How well do first-principles methods describe C4H6AgN3 (I-42d)?

Volume. Calculations give 9.67 Å³/atom with r2SCAN+rVV10. In the lab it is 10.36 Å³/atom (291 K, diffraction).